First-principles data

hafnium tantalum tungsten carbide (Hf2Ta3WC6) (Cm) was studied in MACE-MPA-0 (machine-learned potential), where its formation energy equals -0.7 eV per atom.

Mo1 S3 Te1 Ti1 (P3m1) was studied in DFT-LDA, where its formation energy equals -1.0 eV per atom.

Within GGA-PBEsol, Ge1 S4 Sb2 (I-4m2) is found to have a formation energy of -0.2 eV per atom.

Within SevenNet-l3i5+D3(BJ) (machine-learned potential), ordered Mg0.5Hg0.5I2 (P-4m2) is found to have a formation energy of -0.9 eV per atom.

ordered Rb0.5Li0.5O4Br (R3m) was studied in DFT-LDA, where its formation energy equals -0.5 eV per atom.

Within MACE-MPA-0+D3(BJ) (machine-learned potential), fluorite titanium(IV) oxide (Fm-3m) is found to have a formation energy of -3.0 eV per atom. Measurements on TiO2 (phase not stated) find a formation enthalpy of -944.7 kJ/mol (298 K).

SiC (Pmma) was studied in AM05 (remark: doubtful: it includes the strain energy of another functional's geometry), where its formation energy equals 0.5 eV per atom. Experimentally, SiC (F-43m) has a formation enthalpy of -73.1 kJ/mol (give or take 0.033, at 298 K).

Within DFT-LDA, cubic scandium(III) fluoride is found to have a formation energy of -4.2 eV per atom. As measured, ScF3 (Pm-3m) has a formation enthalpy of -396 kcal/mol, or -4.29 eV/atom (298 K).

Within GGA-PBEsol, tin(IV) oxide (Fddd) is found to have a formation energy of -1.3 eV per atom. When SnO2 (tetragonal, P42/mnm) is measured, the formation enthalpy is -580.7 kJ/mol (298 K).

ruthenium iridium nickel silicide (RuIr2NiSi8) (Cm) was studied in WC (remark: doubtful: it includes the strain energy of another functional's geometry), where its formation energy equals -0.4 eV per atom.

anhydrous magnesium sulfate (Cmcm) was studied in r²SCAN, where its formation energy equals -2.2 eV per atom. Experimentally, MgSO4 (Cmcm) has a formation enthalpy of -1284.9 kJ/mol (298 K).

Within rVV10, F2 Hf1 N2 Sn1 (P-4m2) is found to have a formation energy of -1.7 eV per atom.